## Pt3Pd2In (Fddd), -1% biaxial strain in the (001) plane
TASK results
electronic density of states near the Fermi level (within about 0.4 eV): 0.761 states/eV per atom

## Ag3FS3Te (R3m)
DFT-PBEsol results
remark: without LO-TO splitting
maximum zone-center phonon frequency (no LO-TO splitting): 355 1/cm

## PdNi (Cmcm), no spin
mBEEF results
remark: doubtful: it includes the strain energy of another functional's geometry
total energy minus that of the run with ferromagnetic starting moments: 183.3 meV per Ni atom

## zinc selenide ZnSe (Fm-3m), P = 4 GPa
rSCAN results
electronic density of states near the Fermi level (within about 0.2 eV): 0.262 states/eV per atom
Fermi-surface average of v_F: 4.369 10⁵ m/s

## dysprosium bismuth oxide Dy2BiO2 (I4/mmm), P = 5 GPa
DFT-PBEsol results
net spin moment: 2.0 μ_B/atom

## tetragonal BiBrO (P4/nmm), -1.5% equibiaxial strain in (001)
MN15 results
onset energy of strong light absorption (abs. coeff. 10/μm): 5.932 eV
reflectance at 589 nm: 15.12 %
optical constant n at 589 nm: 2.273
extinction coefficient κ (λ = 589 nm): 0.000
optical constant n at 193 nm: 3.491
extinction coefficient κ (λ = 193 nm): 0.858
measured: BiBrO (layered BiBrO, P4/nmm): refractive index 2.2 (nanostructure, at 1550 nm, in the basal plane, spectral ellipsometry)

## AsB4N3 (Amm2)
SCAN results
electronic density of states near the Fermi level (within about 0.2 eV): 0.013 states/eV per atom

## B2 AlPd, uniaxial [111] strain of -0.5%
HISS results
cell volume per atom: 14 Å^3/atom

## ZrGeO4 (I41/a)
DFT (LDA) results
m_e*: 0.90 m₀

## Ir-Ni-Ga compound Ir3NiGa2 (P-3m1)
PET-OMat-S (machine-learned potential) results
bulk modulus K: 229 GPa

## Au-Cu-Sn compound Au3CuSn3 (R-3)
hybrid DFT (HSE06) results
cell volume per atom: 22 Å^3/atom

## Au3PSe4 (Pmn2_1)
DFT (r2SCAN) results
cell volume per atom: 25 Å^3/atom

## Ni-Ru compound NiRu7 (P-6m2), -1.5% equibiaxial strain in (10-10)
DFT (r2SCAN) results
c: 4.170 Å
density: 12.24 g/cm^3
average nearest-neighbor distance: 2.581 Å
minimum distance from Ru to its nearest neighbors: 2.562 Å
longest center-to-vertex distance in the Ru coordination polyhedron: 2.799 Å
strain perpendicular to the (10-10) plane: 1.207 %

## O2Se (P2_1)
GW (G0W0@HSE06) results
theoretical energy gap: 5.3 eV

## sodium lithium rhodium hydride Na2LiRhH6 (P-3m1)
MACE-MPA-0 (machine-learned potential) results
stiffness matrix element C44: 4.61 GPa
Poisson's ratio (Hill): 0.281
polycrystalline longitudinal elastic wave velocity v_l: 4.387 km/s
polycrystalline shear wave velocity: 2.420 km/s
θ_D from elastic constants: 350.4 K

## ordered SrTe0.5Se0.5 (P4/mmm)
DFT (r2SCAN) results
density: 5.126 g/cm^3
average nearest-neighbor distance: 3.425 Å
a: 5.588 Å
c: 3.961 Å
⟨d⟩ from the Sr site to its 8 NNs: 3.425 Å

## ZnMgSe2 (Cm), Cm order
hybrid DFT (HSE06) results
cell volume per atom: 25 Å^3/atom

## Re3Al5 (Cmmm)
DFT-PBEsol results
density: 10.06 g/cm^3
average nearest-neighbor distance: 2.644 Å
a: 7.470 Å
b-axis lattice constant: 7.772 Å
c: 3.943 Å
⟨d⟩ from the Re site to its 12 NNs: 2.735 Å

## palladium sulfide Pd3S (Cmcm), uniaxial [100] strain of -1.5%
hybrid DFT (HSE06) results
cell volume per atom: 16 Å^3/atom

## C6H9BrN2S2 (C2/c)
HSE06+D3 results
cell volume per atom: 12 Å^3/atom
measured: volume 11.80 Å³/atom (291 K, diffraction)

## lanthanum gallium aluminum antimonide La2GaAl2Sb (P-6m2)
PET-MAD-S 1.6 (machine-learned potential) results
remark: without LO-TO splitting
maximum zone-center phonon frequency (no LO-TO splitting): 316 1/cm

## Mn-Fe-Al compound Mn3FeAl4 (P4/mmm), uniaxial [001] strain of -4.5%
DFT-PBEsol results
electronic density of states near the Fermi level (within about 0.2 eV): 0.889 states/eV per atom
spin polarization around the Fermi energy: -76.14 %
highest spin magnetic moment among all atomic sites: 2.022 Bohr magnetons
magnetocrystalline anisotropy energy (positive for an easy axis): 0.068 meV atom⁻¹
MAE density (easy axis if positive): 0.898 MJ/m³
orbital contribution to the magnetic moment of the most magnetic element: 0.046 Bohr magnetons

## ordered Cs2Se0.25S0.25Te0.5 (P2/m), in the Rb8SeSTe2 lattice
vdW-DF-C09 results
theoretical energy gap: 1.9 eV

## Sr3Bi2 (R-3)
PET-MAD-S 1.6 (machine-learned potential) results
stiffness matrix element C44: 17.37 GPa
Poisson's ratio (Hill): 0.223
polycrystalline longitudinal elastic wave velocity v_l: 2.962 km/s
polycrystalline shear wave velocity: 1.769 km/s
θ_D from elastic constants: 169.5 K

## V2FeIr9 (P4/mmm)
DFT-PBEsol results
remark: not the ground state
bulk modulus K: 341 GPa

## As8Te3 (R-3m), -4.5% biaxial (0001) strain at constant perpendicular cell length
r2SCAN+D3(BJ) results
remark: doubtful: two programs disagree under rev-vdW-DF2
elastic strain energy: 48.41 meV atom⁻¹

## C6H18F2N2Pd (C2/m)
rVV10 results
cell volume per atom: 8 Å^3/atom

## CSe2 (Cmce), P = 1 GPa
PET-OMat-S+D3(BJ) (machine-learned potential) results
H − H(R-3c): -8.940 meV atom⁻¹

## Pu-Al compound PuAl2 (Cmmm)
MS1 results
remark: doubtful: the average over energy may be far from the value at the Fermi level itself, and can even change the other way
electronic density of states near the Fermi level (within about 0.4 eV): 1.779 states/eV per atom

## gold cobalt tin sulfide Au4CoSn2S7 (C2)
DFT (r2SCAN) results
remark: not the ground state
cell volume per atom: 24 Å^3/atom

## Ce2Cl2Ge (P-3m1), P = 6 GPa
r2SCAN+D3(BJ) results
net spin moment: 0.4 μ_B/atom

## Ga3InNSb3 (P3m1)
DFT-PBEsol results
reflectance at 589 nm: 42.04 %
optical constant n at 589 nm: 4.366
extinction coefficient κ (λ = 589 nm): 1.157
optical constant n at 193 nm: 0.954
extinction coefficient κ (λ = 193 nm): 2.175